Calculated properties

When NiCr2S4(20-1) surface (space group C2/m, No. 12) (outermost layer S, subsurface Cr) is calculated with r2SCAN, the filled surface states above valence top is 0.15 eV and the tensile surface stress averaged over directions is 1.1 N/m.
When a substitutional Mg impurity at the Cu site (Mg_Cu) in Tb3CuSiSe7 (space group P63, No. 173) (in the growth that favours it most) is calculated with r²SCAN with HSE06 band edges, the formation energy with Fermi level at valence band top (charge +1) is -0.39 eV and the formation energy with Fermi level at valence band top (charge 0) is 1.93 eV.
When a Cl-on-O antisite defect (Cl_O) in RbZn2(BO3)Cl2 (space group R32, No. 155) (in the growth that favours it most) is calculated with r²SCAN with HSE06 band edges, the formation energy with Fermi level in mid gap is 1.63 eV.
When a neutral Bi vacancy in Sr5Bi3 (space group P63/mcm) (Bi-rich) is calculated with r²SCAN+rVV10, the unrelaxed formation energy is 3.78 eV and the change of net moment is 0.6 μB.
When the (001) surface of Ca3V2O8 (calcium orthovanadate) (space group C2/m, No. 12) (outermost layer Ca, subsurface 3 O, from the bulk band edges) is calculated with r2SCAN, the electron affinity is 0.68 eV.
We ran r2SCAN on the (201) surface of Sc4As3Se (space group Cmmm) (ending in Sc4As3Se over Sc4As3Se) and found that its surface energy is 0.67 J/m2.
When AgCd2AtO6 (space group R3) is calculated with r2SCAN, the formation energy is -0.64 eV/atom.
We ran r2SCAN on the (001) surface of Sc3P (space group Pnma) (ending in P over 3 Sc) and found that its work function is 3.39 eV.
We ran HSE06 on the Na-Mg pair (Na_i–Mg_Si) in low quartz (silica) (remark: shallow levels aren't counted) and found that its lowest stable charge is -1 e.
When a substitutional K impurity at the Ba site (K_Ba) in Ba2MgBiSb (space group Cmc21, No. 36) (site 4a at 0 0.2 0.32, in the growth that favours it most) is calculated with r²SCAN+rVV10 with HSE06 band edges, the formation energy with Fermi level in mid gap is 0.49 eV.
We ran r2SCAN on a dilute Cu dopant in Pd4S (tetrapalladium sulfide) (space group P-421c, No. 114) (remark: it replaces Pd) and found that its heat of solution at saturation is 0.34 eV and its change of volume is -2.4 Å³ per solute atom.
When Be vacancy in BeAl2SiN4 (space group I-42m) is calculated with DD-RSH-CAM, the transition level above valence band (-1/-2) is 2.90 eV and the transition level below conduction band (-1/-2) is 2.77 eV.
When a substitutional Cl impurity at the O site (Cl_O) in Ca3SiO (space group Pnma, No. 62) is calculated with r²SCAN with HSE06 band edges (remark: further charges may be stable), the transition level above valence band (+1/0) is 0.61 eV and the transition level below conduction band (+1/0) is 0.00 eV.
We ran r²SCAN+rVV10 with HSE06 band edges on a substitutional La impurity at the Ba site (La_Ba) in Ba2GeTe2Se2 (space group P21/m, No. 11) (site 2e at 0.22 0.25 0.05, in the growth that favours it most) and found that its formation energy with Fermi level in mid gap is 0.40 eV.
When a dilute Nb dopant in Zr3Ti2Ga3 (space group P63/mcm, No. 193) is calculated with r2SCAN (remark: it replaces Ti; with a chemical potential of -0.19 eV for the replaced atom), the heat of solution from its element is -0.03 eV.
When a substitutional F impurity at the O site (F_O) in GaAl3O6 (space group R-3, No. 148) (site 18f at 0.0 0.31 0.13) is calculated with r²SCAN with HSE06 band edges (remark: further charges may be stable), the emission width at 300 K (hole capture at charge 0) is 0.90 eV.
When H in an interstitial position (H_i) in Sn(SO3)2 (tin(IV) sulfite) (space group P21/c, No. 14) is calculated with r²SCAN with HSE06 band edges, the zero phonon line (hole capture at charge -1) is 2.84 eV, the relaxation energy (hole capture at charge -1) is 1.24 eV, the mean phonon energy (hole capture at charge -1) is 64 meV, the lower bound on the Huang Rhys factor (hole capture at charge -1) is 19.3, the classical barrier to nonradiative capture (hole capture at charge -1) is 0.52 eV and the emission peak if radiative (hole capture at charge -1) is 1.60 eV.
We ran r2SCAN on La2AuSn2(001) surface (space group C2/m, No. 12) (outermost layer Sn, subsurface Au) and found that its outer atoms move out from slab middle (Sn) is -0.28 Å.
We ran r2SCAN on MgZn3Se4(100) surface (space group P-43m, No. 215) (outermost layer a half-occupied layer of Zn, subsurface 2 Se) and found that its tensile surface stress averaged over directions is -0.3 N/m.
We ran r²SCAN with HSE06 band edges on La on Sr's site in Sr7Zr(BO3)6 (space group R-3) (site 3a at 0 0 0) (remark: further charges may be stable) and found that its zero phonon line (hole capture at charge 0) is 4.33 eV, its relaxation energy (hole capture at charge 0) is 1.24 eV, its mean phonon energy (hole capture at charge 0) is 77 meV, its lower bound on the Huang Rhys factor (hole capture at charge 0) is 16.2, its classical barrier to nonradiative capture (hole capture at charge 0) is 1.93 eV and its emission peak if radiative (hole capture at charge 0) is 3.09 eV.
When a substitutional F impurity at the Te site (F_Te) in chalcopyrite silver gallium telluride (in the growth that favours it most) is calculated with r²SCAN+rVV10 with HSE06 band edges, the formation energy with Fermi level in mid gap is 2.01 eV.
We ran r²SCAN with HSE06 band edges on a substitutional Sn impurity at the Bi site (Sn_Bi) in Bi4Ta2O11 (space group P-1, No. 2) (site 2i at 0.07 0.05 0.32, in the growth that favours it most) and found that its formation energy with Fermi level in mid gap is 1.32 eV.
When a native Se interstitial (Se_i) in MgBeSe2 (space group I-42d, No. 122) (in the growth that favours it most) is calculated with r²SCAN with HSE06 band edges (remark: further charges may be stable), the formation energy with Fermi level in mid gap is 1.98 eV.
When a neutral vacant Al site (Va_Al) in Ba3Al4O9 (space group P-1, No. 2) (site 2i at 0.43 0.82 0.91, Al-rich) is calculated with r2SCAN, the formation energy is 11.30 eV.
We ran HSE06 on a disordered solid solution of (Sc0.896Lu0.104)2O3 (space group Ia-3, No. 206) and found that its calculated band gap is 5.72 eV.
When the Ge-B pair (Ge_Ga–B_Ga) in GaN (gallium nitride) is calculated with HSE06, the binding energy (positive if they attract) (Fermi level at the valence band's top) is -0.08 eV, the binding energy (positive if they attract) (Fermi level at mid-gap) is -0.04 eV, the binding energy (positive if they attract) (Fermi level at the conduction band's bottom) is -0.03 eV and the binding energy (positive if they attract) (between neutral defects) is -0.03 eV.
We ran HSE06 on B diffusing interstitially in wurtzite beryllium oxide (space group P63mc, No. 186) (3+ charge state) (remark: r2SCAN's barrier changed by +0.32 eV from the smaller supercell to the larger, so it may not be converged in the cell's size) and found that its migration barrier (in all three dimensions) is 1.77 eV.
When a substitutional Se impurity at the O site (Se_O) in ZnInGaO4 (indium gallium zinc oxide) (space group R3m, No. 160) (site 3a at 0 0 0.36) is calculated with r²SCAN with HSE06 band edges (remark: further charges may be stable), the transition level above valence band (+4/+2) is 0.91 eV, the transition level below conduction band (+4/+2) is 2.10 eV, the transition level above valence band (+2/+1) is 0.94 eV, the transition level below conduction band (+2/+1) is 2.06 eV, the transition level above valence band (+1/0) is 1.22 eV and the transition level below conduction band (+1/0) is 1.79 eV.
We ran r2SCAN on the B–Ti exchange defect in Ba3Ti3O6(BO3)2 (space group P-62m, No. 189) (charge: 0) (remark: ends as another defect, in which an exchanged atom lies far from the site that it was given) and found that its energy to exchange two nearby atoms is 2.82 eV.
When β-gallium(II) sulfide is calculated with r²SCAN+rVV10, the calculated band gap is 1.86 eV. Experiment gives it a band gap of 2.55 eV (derivative of transmittance and reflectance spectra).
When Sr6BiAl(BO3)6(3-2-12) surface (space group R-3, No. 148) (outermost layer a half-occupied layer of O, subsurface O, a half-occupied layer of O and O, from the bulk band edges) is calculated with HSE06, the ionization potential is 6.50 eV.
We ran r2SCAN on Sc6Ni5(011) surface (space group Immm, No. 71) (outermost layer Sc, subsurface Ni and Sc) and found that its surface energy is 1.47 J/m2.